{"compound": "SnPbSi3Ge5", "space_group": "P1, triclinic", "method": "HSE06@PBE", "calculated band gap [eV]": 0.7}
{"compound": "ordered Sr0.5Ba0.5H2", "space_group": "P4/mmm, tetragonal", "method": "HSEsol", "calculated band gap [eV]": 1.4}
{"compound": "cubic cadmium selenide", "space_group": "F-43m, cubic", "method": "HSE06@PBE", "calculated band gap [eV]": 1.3, "expt.": "band gap 1.7 eV (sphalerite, 300 K, direct)"}
{"compound": "calcium digermanide", "space_group": "P-3m1, trigonal", "system": "(11-20) surface, 14.2-Å-thick slab", "method": "rev-vdW-DF2", "calculated band gap [eV]": 0.0}
{"compound": "yttrium scandium indium nitride YScInN3", "system": "(010)-cut slab, roughly 7 angstroms thick, using the ordered phase's crystallographic axes", "method": "WC", "calculated band gap [eV]": 1.1}
{"compound": "In4AlP3SbAs", "space_group": "Pm, monoclinic", "method": "LDA", "calculated band gap [eV]": 0.0}
{"compound": "Al6As4SbP", "space_group": "Cm", "system": "(010) surface, 18.4 Å film", "method": "HSE06@PBE", "calculated band gap [eV]": 1.5}
{"compound": "InAl5N6", "space_group": "Pm", "method": "HSE06@PBE", "calculated band gap [eV]": 3.4}
{"compound": "lead tin oxide PbSnO2", "space_group": "P4/nmm, tetragonal", "method": "optB86b-vdW", "calculated band gap [eV]": 0.6}
{"compound": "ordered LiCl0.75I0.25", "space_group": "R-3m, rhombohedral", "method": "LDA", "calculated band gap [eV]": 3.2}
{"compound": "Cd3SSe2", "space_group": "R3", "method": "PBEsol", "calculated band gap [eV]": 0.6}
{"compound": "Nowotny–Juza LiCdAs", "system": "(110) surface, 6.7-Å-thick slab", "method": "PBE", "calculated band gap [eV]": 0.5}
{"compound": "tantalum titanium silicide TaTiSi2", "space_group": "Cmmm, orthorhombic", "system": "(100) surface, 8.9-Å-thick slab", "method": "PW91", "calculated band gap [eV]": 0.0}
{"compound": "rutile-type molybdenum dioxide", "system": "(001) surface, 6.7-Å-thick slab", "method": "rVV10", "calculated band gap [eV]": 0.0}
{"compound": "titanium tungsten telluride TiWTe8", "space_group": "P422, tetragonal", "system": "(100) surface, 6.4-Å-thick slab", "method": "PBE", "calculated band gap [eV]": 0.0}
{"compound": "ordered GaTe0.5Se0.5", "space_group": "P3m1, trigonal", "system": "2D sheet, 1L", "method": "PBE+D3(BJ)", "calculated band gap [eV]": 1.3, "expt.": "GaTe0.5Se0.5 (alloy, monoclinic, C2/m): band gap 1.8 eV (nanostructure, photoluminescence)"}
{"compound": "hafnium cobalt nickel silicide HfCoNiSi2", "space_group": "C2/m, monoclinic", "method": "WC", "calculated band gap [eV]": 0.0}
{"compound": "MnRh intermetallic", "system": "(110)-cut slab, approx. thickness 8 Å, Fe instead of the outermost Mn", "method": "PBEsol", "calculated band gap [eV]": 0.0}
{"compound": "ordered AlP0.5As0.5", "space_group": "R3m, rhombohedral", "system": "(11-20) surface, 9.9-Å-thick slab", "method": "HSEsol", "calculated band gap [eV]": 1.5}
{"compound": "Bi3SbTe6", "space_group": "Pm, monoclinic", "system": "2D sheet, 1L", "method": "HSE06@PBE", "calculated band gap [eV]": 1.4}
{"compound": "ordered InAs0.25Sb0.75", "space_group": "Amm2, orthorhombic", "method": "PBEsol", "calculated band gap [eV]": 0.0}
{"compound": "hexagonal cadmium telluride", "method": "PBE0@PBE", "calculated band gap [eV]": 2.1, "expt.": "CdTe (P63mc): band gap 1.47 eV (film, UV-Vis absorption)"}
{"compound": "aluminum indium gallium oxide Al2InGaO6", "space_group": "R3, rhombohedral", "method": "r2SCAN0", "calculated band gap [eV]": 6.1}
{"compound": "WMoSe2Te2", "space_group": "Cm", "system": "sheet, 2 layers", "method": "GLLB-SC", "calculated band gap [eV]": 1.5}